Al3P2N [Cmc21] was studied in PET-OMat-S (machine-learned potential), where its K_0 equals 107 GPa.
Within PBEsol, Ga2AlN3 [P3m1] (+3% biaxial strain in the (0001) plane) is found to have a K_0 of 156 GPa.
Within PBEsol, CsCl-type OsAl is found to have a K_0 of 256 GPa.
Within PET-OMAD-S (machine-learned potential), zinc blende GaSb [F-43m] (under 3 GPa pressure) is found to have a K_0 of 62 GPa. In the lab, GaSb (F-43m) at ambient pressure shows a bulk modulus of 56.5 GPa.
Within PBEsol, SrPb3F8 [Pm-3m] is found to have a K_0 of 76 GPa.
cubic HgF2 was studied in PET-OMAD-S (machine-learned potential), where its K_0 equals 105 GPa. Measurements on it find a bulk modulus of 94.4 GPa (powder, high-pressure X-ray diffraction).
Within PBEsol, rock salt LaSe is found to have a K_0 of 78 GPa. Experimentally, it has a bulk modulus of 74 GPa (powder, synchrotron X-ray diffraction in a diamond anvil cell).
alpha-cristobalite SiO2 (under 3 GPa pressure) was studied in PBEsol, where its K_0 equals 25 GPa. In the lab, SiO2 (α-cristobalite, P41212) at ambient pressure shows a bulk modulus of 16.4 GPa (298 K, adiabatic).
Within PBEsol, CoCuAl3 [P3m1] is found to have a K_0 of 134 GPa.
Within PET-OMAD-S (machine-learned potential), CoB [Pnma] is found to have a K_0 of 319 GPa.
Within PBEsol, LiInSe2 [R-3m] is found to have a K_0 of 45 GPa.
Sn7Ge [P-43m] was studied in PET-OMAD-S (machine-learned potential), where its K_0 equals 40 GPa.
wurtzite BP [P63mc] (under 8 GPa pressure) was studied in PBEsol, where its K_0 equals 199 GPa. As measured, BP (F-43m) at ambient pressure has a bulk modulus of 175 GPa (polycrystal, 298 K).
zinc blende ZnSe was studied in LDA, where its K_0 equals 72 GPa. When it is measured, the bulk modulus is 64 GPa.
delafossite CuScO2 [R-3m] was studied in PBEsol, where its K_0 equals 149 GPa.
L21 YAu2In was studied in PBEsol, where its K_0 equals 106 GPa.
Hf2ZrNbN4 [I-4m2] was studied in SevenNet-l3i5 (machine-learned potential), where its K_0 equals 272 GPa.
Within PET-OMAD-S (machine-learned potential), Lu2VAsO8 [I-4m2] is found to have a K_0 of 109 GPa.
Within PBEsol, TiMo3 [Cmmm] is found to have a K_0 of 231 GPa.
Within PET-OMAD-S (machine-learned potential), Rh [Fm-3m] is found to have a K_0 of 275 GPa. Experiment gives Rh (Fm-3m) a bulk modulus of 270.4 GPa (298 K, isothermal).
Within PBEsol, L12 YIn3 is found to have a K_0 of 63 GPa.
Ta [Im-3m] was studied in PBEsol, where its K_0 equals 209 GPa. Experiment gives it a bulk modulus of 191 GPa (bcc).
Within PBEsol, Al2AsSb [P-4m2] (+2% biaxial strain in the (001) plane) is found to have a K_0 of 57 GPa.
SnN3 [R-3m] was studied in r²SCAN, where its K_0 equals 113 GPa.
Within PBE, rock-salt ZnO [Fm-3m] is found to have a K_0 of 168 GPa. Experimentally, it has a bulk modulus of 194 GPa (powder, 300 K, high-pressure X-ray diffraction).
AlB2-type VB2 was studied in PBEsol, where its K_0 equals 299 GPa. As measured, VB2 (P6/mmm) has a bulk modulus of 262 GPa (high-pressure X-ray diffraction).
Mg3Sb2 [P-3m1] (under 1 GPa pressure) was studied in PBEsol, where its K_0 equals 50 GPa. Measurements on Mg3Sb2 (trigonal CaAl2Si2-type, P-3m1) at ambient pressure find a bulk modulus of 38 GPa (300 K, equation of state fit to powder XRD).
Ti2RuCu [P4mm] was studied in PET-OMat-S (machine-learned potential), where its K_0 equals 152 GPa.
InGaNAs [Pmm2] was studied in MACE-MPA-0 (machine-learned potential) (remark: doubtful: it relaxed to a cell whose proportions differ from the given one's by over 8%), where its K_0 equals 75 GPa.
HgTe [F-43m] was studied in PBEsol, where its K_0 equals 42 GPa. Experimentally, HgTe (F-43m) has a bulk modulus of 43 GPa (zincblende).
CuAu3 [Pm-3m] was studied in PBEsol, where its K_0 equals 175 GPa.
CdHg3S4 [Cm] was studied in PBEsol, where its K_0 equals 60 GPa.